{"formula": "LiNbO3-type ZnTiO3", "sg": "R3c, no. 161", "xc": "DFT (PBEsol)", "calculated band-gap energy [eV]": 2.89, "experiment": "ZnTiO3 (R-3): band gap 3.1 eV"}
{"formula": "tetragonal Sc2HfTaO", "sg": "P4/mmm, no. 123", "xc": "hybrid DFT (HSE06)", "calculated band-gap energy [eV]": 0.00}
{"formula": "cubic Ti7Ge", "sg": "Pm-3, no. 200", "xc": "r2SCAN+SOC", "calculated band-gap energy [eV]": 0.00}
{"formula": "rhombohedral AgAs3", "sg": "R-3m, no. 166", "xc": "hybrid DFT (HSE06)", "calculated band-gap energy [eV]": 0.00}
{"formula": "cubic Mg3NSb", "sg": "Pm-3m, no. 221", "case": "on the lattice of Mg3NBi", "xc": "hybrid DFT (HSE06)", "calculated band-gap energy [eV]": 1.30, "experiment": "Mg3NSb (Pm-3m): smallest direct gap 1.3 eV (film, 295 K, optical absorption onset)"}
{"formula": "tetragonal HfZrN2O", "sg": "I4mm, no. 107", "case": "at 9 GPa", "xc": "r2SCAN0", "calculated band-gap energy [eV]": 3.99}
{"formula": "orthorhombic Li2ZnSiS4", "sg": "Pmn21, no. 31", "xc": "hybrid DFT (HSE06)", "calculated band-gap energy [eV]": 4.10, "experiment": "Li2ZnSiS4 (orthorhombic): band gap 3.9 eV"}
{"formula": "Ba3Lu4O9", "sg": "R3", "case": "+1.5% uniaxial strain along [1-100], other dimensions held", "xc": "DD-r2SCANH", "calculated band-gap energy [eV]": 6.00, "experiment": "unstrained Ba3Lu4O9 (R3): band gap 5.64 eV (powder, diffuse reflectance)"}
{"formula": "tetragonal Cs4TlI4Cl", "sg": "I4, no. 79", "xc": "optB88-vdW", "calculated band-gap energy [eV]": 3.64}
{"formula": "Zr2PtPdAl2", "sg": "P-6m2", "xc": "hybrid DFT (HSE06)", "calculated band-gap energy [eV]": 0.00}
{"formula": "Nb3C2", "sg": "P4/mbm", "case": "on the lattice of Nb3B2", "xc": "hybrid DFT (HSE06)", "calculated band-gap energy [eV]": 0.00}
{"formula": "BaLaPd2P2", "sg": "P-3m1", "case": "at 1.5 GPa", "xc": "WC", "calculated band-gap energy [eV]": 0.00}
{"formula": "monoclinic Y2C3N6", "sg": "C2/m, no. 12", "case": "-4.5% biaxial strain in the (001) plane, other dimensions held", "xc": "DFT (PBEsol)", "calculated band-gap energy [eV]": 2.20}
{"formula": "tetragonal CoPdPt2N", "sg": "P4/mmm, no. 123", "case": "on the lattice of CoPdNi2N", "xc": "OFR2", "calculated band-gap energy [eV]": 0.00}
{"formula": "monoclinic K3Sc3Se2STe3", "sg": "Cm, no. 8", "case": "+1.6% uniaxial strain along [100]", "xc": "DFT (LDA)", "calculated band-gap energy [eV]": 0.76}
{"formula": "rhombohedral RbKBaSrI6", "sg": "R3, no. 146", "xc": "hybrid DFT (HSE06)", "calculated band-gap energy [eV]": 5.05}